When Tl2Te3 (space group C2/c) is calculated with HSE, the calculated least direct gap is 1.18 eV and the calculated band gap with spin-orbit coupling is 0.84 eV. Measurements on Tl2Te3 (C2/c) find a band gap of 0.68 eV and a band gap of 0.7 eV.

We ran HSE on Sr2ZnGe2O7 melilite and found that its calculated least direct gap is 5.07 eV, its calculated band gap with spin-orbit coupling is 5.04 eV, its density is 4.63 g/cm³ and its energy above competing phases is -20 meV/atom. In experiments on Sr2ZnGe2O7 (P-421m), the band gap is 4.31 eV (powder, 295 K, diffuse reflectance).

When Ca2HfO4 (space group Pbam) is calculated with HSE, the calculated least direct gap is 5.47 eV.

We ran HSE on Cs2Bi2O5 (space group P1) and found that its calculated least direct gap is 3.44 eV.